First-principles data

When body-centered cubic Nb is calculated with SCAN, the volume is 18.1 Å³/atom. Measurements on it find a volume of 18.56 Å³/atom (diffraction).

We ran DFT-PBE on GaP (R-3m) (-1.6% biaxial strain in the (10-10) plane) and found that its volume is 20.5 Å³/atom. In the lab, unstrained GaP (F-43m) shows a volume of 20.24 Å³/atom (diffraction).

When rhombohedral ZnSiN2 (R3m, no. 160) ((0001) biaxial strain, ε = +1.2%) is calculated with DFT (LDA), the volume is 10.4 Å³/atom.

When rhombohedral ordered In0.4Al0.6P0.4As0.6 (R3m, no. 160) ((11-20) biaxial strain, ε = -0.5%) is calculated with DFT-PBEsol, the volume is 23.7 Å³/atom.

When orthorhombic RuIr3O8 (Cmmm, no. 65) is calculated with DFT-PBE, the volume is 10.9 Å³/atom.

When Zn2SSe (Pmn21) (+0.8% biaxial strain in the (010) plane) is calculated with PBE+D3(BJ), the volume is 21.2 Å³/atom.

When 2H-GaSb ((0001) biaxial strain, ε = +3.6%) is calculated with PET-MAD-S 1.6+D3(BJ) (machine-learned potential), the volume is 30.1 Å³/atom.

We ran MACE-MPA-0+D3(BJ) (machine-learned potential) on La4N2O3 (Pnnm) and found that its volume is 17.1 Å³/atom.

When rhombohedral CdHfBr6 (R3, no. 146) is calculated with PBE+D3(BJ), the volume is 31.1 Å³/atom.

When L10 MnNi (P4/mmm) (at 6 GPa) is calculated with MEAM (force field), the volume is 11.3 Å³/atom. As measured, MnNi (P4/mmm) at ambient pressure has a volume of 11.89 Å³/atom (diffraction).

We ran GFN1-xTB (tight binding) on Sn2Si5Ge (P3m1) and found that its volume is 24.7 Å³/atom.

We ran DFT-PBE on ZrNiAl-type LaPtSn and found that its volume is 24.2 Å³/atom. In experiments on LaPtSn (Pnma), the volume is 23.63 Å³/atom (diffraction).